Calculated properties

Q: What does PBEsol give for intermetallic Ta<sub>8</sub>Al [I4/mmm] (biaxial ε<sub>∥</sub> = -1%, (001) plane)?
A: The volume is 17 Å³/atom.

Task: estimate the r2SCAN result for Ta3WCN3 [Pm].
Answer: volume 11 Å³/atom

Q: What does M11 give for half-Heusler lithium zinc arsenide [F-43m] (ε_[110] = +1%, uniaxial)?
A: The computed smallest direct gap is 5.790 eV.
In the lab, unstrained LiZnAs (F-43m) shows a band gap of 1.51 eV (300 K, optical absorption edge).

Task: estimate the PET-OMat-S (machine-learned potential) result for rubidium indium iodide (Rb<sub>3</sub>InI<sub>4</sub>) [Cmmm] (remark: without LO-TO splitting).
Answer: highest zone-center phonon frequency 80 cm-1

Task: estimate the rVV10 result for InGaSSe [P6<sub>3</sub>mc].
Answer: volume 26 Å³/atom

Task: estimate the PBEsol result for MoSi3C4 [P3m1].
Answer: bulk modulus 225 GPa

Q: What does BEEF-vdW give for 1T-zirconium(IV) telluride [P-3m1]?
A: The lowest optical phonon at the zone centre (negative if imaginary) is 96.04 cm⁻¹.

Q: What does PBEsol give for intermetallic HfTaW<sub>2</sub>Mo<sub>4</sub> [P4/mmm]?
A: The phonon-limited resistivity at 300 K is 5 μΩ cm.

Q: What does HSE06 give for intermetallic SrNiZnAl<sub>2</sub> [I4mm]?
A: The bulk modulus is 63 GPa.

Task: estimate the PET-MAD-S 1.6 (machine-learned potential) result for vanadium tantalum germanide (VTaGe<sub>4</sub>) [C2/m] (at a pressure of 20 GPa).
Answer: lowest optical phonon at the zone centre (negative if imaginary) 156.5 cm⁻¹

Task: estimate the PET-MAD-S 1.6 (machine-learned potential) result for Co2HfSi2 [I4/mmm].
Answer: volume 13 Å³/atom

Task: estimate the HSE06 result for rubidium potassium bromide (RbKBr<sub>2</sub>) [Fm-3m].
Answer: formation energy -1.9 eV/atom

Q: What does LDA give for MgCd<sub>5</sub>S<sub>4</sub>Te<sub>2</sub> [P1] (remark: doubtful)?
A: The hole mass (harmonic mean over directions) is 0.594 m_e.

Q: What does r2SCAN give for MgPb3SnTe5 [R3m]?
A: The mean electron effective mass is 0.16 m_e.

Q: What does SevenNet-l3i5 (machine-learned potential) give for ZnIn<sub>2</sub>GeN<sub>4</sub> [I-42m] (remark: without LO-TO splitting)?
A: The highest zone-center phonon frequency is 648 cm-1.

Task: estimate the HSE06 result for SnB<sub>2</sub>TiS<sub>6</sub> [R-3].
Answer: volume 20 Å³/atom

Task: estimate the r2SCAN result for Hg<sub>2</sub>Zn<sub>3</sub>Se<sub>4</sub>Te [R3m].
Answer: lowest optical phonon at the zone centre (negative if imaginary) 12.00 cm⁻¹

Q: What does r2SCAN give for intermetallic VFeRhPt [Pmmm] (ε_[001] = +1%, uniaxial) (remark: doubtful; without LO-TO splitting)?
A: The highest zone-center phonon frequency is 218 cm-1.

Q: What does LDA give for Mg3Ge2ZnO6 [Pm] (on the lattice of Mg3Sn2ZnO6)?
A: The computed band gap is 2.0 eV.

Task: estimate the r2SCAN result for magnesium zinc oxide (MgZnO<sub>2</sub>) [P-4m2] (biaxial ε<sub>∥</sub> = -1.5%, (001) plane).
Answer: energy relative to the unstrained cell 1.973 meV/atom and mean in-plane stress, positive in tension -1.823 GPa

Task: estimate the HSE06 result for TaW2Mo5 [I4/mmm].
Answer: bulk modulus 286 GPa

Q: What does r2SCAN give for intermetallic K<sub>4</sub>BeBi<sub>2</sub> [R-3m]?
A: The highest zone-centre vibration of the computed cell is 665.3 cm⁻¹.

Task: estimate the LDA result for intermetallic LiLuPdSn [F-43m].
Answer: volume 17 Å³/atom

Task: estimate the AM05 result for intermetallic ZrTi<sub>2</sub>Pd<sub>3</sub>Zn<sub>6</sub> [Imm2].
Answer: density of states within about 0.4 eV of the Fermi level 0.475 states/eV per atom